Ti2GeSi3(1 0 0) surface (#5), 8.4 Å film by PBE => work function 4.0 eV
WMo2 (Cmcm), (001) surface, 11.1 Å film by LDA => work function 4.5 eV
half-Heusler NiMnSb(1 1 0) surface, 10.3 Å film by PBEsol => work function 4.5 eV
LuScPt2Bi2(11-20) surface (#160), 7.0 Å film by PBE => work function 3.9 eV
Al(1 1 1) surface (#225), 18.7 Å film by r2SCAN => work function 4.1 eV; vs experimental value: work function 4.24 eV (fcc, (111) face)
AlCu3, (111) slab, about 8 Å thick by PBE => work function 4.7 eV
B2 RhAl(1 1 0) surface, 6.4 Å film by LDA => work function 4.8 eV
CoPd2Ni (Pmm2), (110) surface, 6.4 Å film by RPBE => work function 4.8 eV
GeO2 (I41/amd), (001) surface, 11.4 Å film by PBE+D3 => work function 6.9 eV; vs experimental value: GeO2 (rutile, P42/mnm): work function 5.5 eV
HfTe2 (#164), two-dimensional (2D) nanosheet, 1 layer by PBE+D3(BJ) => work function 4.7 eV
KNi2Se2 (I4/mmm), (101) surface, 3.7 Å film by LDA => work function 4.3 eV
LaPdRuSn2(1 0 0) surface (#119), 4.5 Å film by PBE => work function 4.0 eV